crystal  symmetry  theory  volume [Å³ per atom]  lab value
Ge<sub>2</sub>N<sub>2</sub>O  No. 36  MACE-MPA-0 (machine-learned potential)  14.2  volume = 13.68 Å³/atom (diffraction)
NaCl-type SeSn  -  r2SCAN  27.2  volume = 27.27 Å³/atom (diffraction)
zinc-blende AlP  F-43m  LDA  20.0  -
ordered In<sub>0.5</sub>Ga<sub>0.5</sub>Sn<sub>2</sub>P  No. 187  PBE  24.8  -